At the LDA level, K1 Li1 Nb1 O6 Ta1 [R3] (remark: doubtful: it includes the strain energy of another functional's geometry) shows an energy of formation of -2.88 eV per atom. At the PET-MAD-S 1.6 (machine-learned potential) level, Pb3 Si1 [R3m] shows an energy of formation of 0.35 eV per atom. According to WC, orthorhombic FeS2 (+3% biaxial strain in the (001) plane, other dimensions held) has a mean electron mass of 1.52 electron masses. According to GGA-PBEsol, GaInN2 [R-3m] (-2.4% biaxial strain in the (0001) plane) has a volume of 10.6 Å³ per atom. According to GGA-PBEsol, Fe1 Mo1 Si2 [P2_1] (+1% biaxial strain in the (001) plane) has a net moment of 0.09 μB per atom. According to SevenNet-0 (machine-learned potential), Ga2 N5 Sc2 Y1 [Immm] has a shear modulus (Hill average) of 98.32 GPa and a Young's modulus (Hill average) of 253.0 GPa. At the PET-OMat-S (machine-learned potential) level, Cd1 Se1 Te1 Zn1 [Pmm2] (-2% uniaxial strain along [010]) shows an energy relative to the unstrained cell of 1.929 meV/atom and a uniaxial stress, positive in tension of -1.052 GPa. At the LDA level, InN [F-43m] (-2% biaxial strain in the (001) plane) (remark: without LO-TO splitting) shows a top optical phonon of 492 cm⁻¹. Experiment gives InN (F-43m) a highest zone-centre phonon of 457 cm⁻¹ (film, Raman scattering). At the rSCAN level, Ba1 O6 Sr1 Zr2 [P4/mmm] (at 3 GPa) shows a volume of 14.3 Å³ per atom. According to r²SCAN, Ag8 S1 [Immm] (started as Imm2) has an energy of formation of 0.14 eV per atom. At the GGA-PBEsol level, Ge1 Si1 Sn1 [C2/m] (-0.5% biaxial strain in the (001) plane) shows a theoretical band gap of 0.00 eV. According to GGA-PBE, a two-dimensional crystal of Cu2 S2 Se2 W1 (-1.6% biaxial strain in its plane) (remark: doubtful: the differences between the cells may be largely numerical noise or rounding) has a mean electron mass of 1.15 electron masses. At the SevenNet-l3i5 (machine-learned potential) level, C4 Si1 Sn3 [P-43m] shows a volume of 14.7 Å³ per atom. According to GGA-PBEsol, Mg1 S2 Se2 Ti2 [C2/m] has a theoretical band gap of 0.00 eV. According to GGA-PBEsol, Hf1 Mo1 N2 [P-6m2] (+0.75% biaxial strain in the (0001) plane) has a volume of 10.7 Å³ per atom. According to PET-OMat-S (machine-learned potential), Hg5 S4 Se1 [I-4m2] has a bulk modulus of 47 GPa. According to WC, Al1 As2 In1 [P4/mmm] has an energy of formation of -0.10 eV per atom. According to GLLB-SC, F2 Zn1 [P6_222] has a hole mass (harmonic mean over directions) of 2.560 m_e. According to GLLB-SC, a two-dimensional crystal of Bi1 Sb5 Se9 has a theoretical smallest direct gap of 1.339 eV. According to MACE-MPA-0 (machine-learned potential), Ba3 O9 Ta1 Ti2 [P4/mmm] has a volume of 13.6 Å³ per atom. According to WC, a two-dimensional crystal of Cu1 Te1 has a theoretical band gap of 0.00 eV. At the GGA-PBEsol level, ZnS [P42/mnm] shows an elastic constant C33 of 138.5 GPa, an elastic constant C44 of 26.37 GPa and a Poisson's ratio (Hill average) of 0.390. Measurements on ZnS (F-43m) find a Poisson's ratio of 0.28 (multispectral grade). According to PBE+U, NaYMn3O8 [P3m1] has a lattice constant a of 5.805 Å and a lattice constant c of 5.230 Å. According to WC, Bi1 Cs3 [P6_3/mmc] (remark: doubtful) has a density of states within about 0.2 eV of the Fermi level of 0.104 states/eV per atom. According to LDA, Al1 B1 Sb2 [C2/m] has an energy of formation of 0.34 eV per atom. At the GGA-PBEsol level, Si1 Zr2 [I4/mcm] (on the lattice of Ta2Si) shows a mean distance to the nearest neighbour of 2.603 Å and a mean distance from the Zr site to its 15 nearest neighbours of 3.004 Å. At the GGA-PBEsol level, C4 Ge1 Si3 [P3m1] (+1.5% biaxial strain in the (0001) plane) shows a lowest optical phonon at the zone centre (negative if imaginary) of 146.1 cm⁻¹ and a mean electronic relative permittivity of 7.487. At the r²SCAN level, Hf1 S1 Se1 [P3m1] (+2% uniaxial strain along [11-20], other dimensions held) shows a theoretical band gap of 0.94 eV. According to GGA-PBEsol, skutterudite FeSb3 has a volume of 23.1 Å³ per atom. At the rVV10 level, a sheet of SnPtS2Se2 (+2.4% biaxial strain in its plane) shows a theoretical band gap of 1.00 eV. According to RPBE, InGaCdO4 [R3m] (on the lattice of InGaZnO4) has a theoretical band gap of 1.00 eV. According to PET-OMAD-S (machine-learned potential), Ga4 N3 P1 [P-43m] has an energy of formation of -0.36 eV per atom.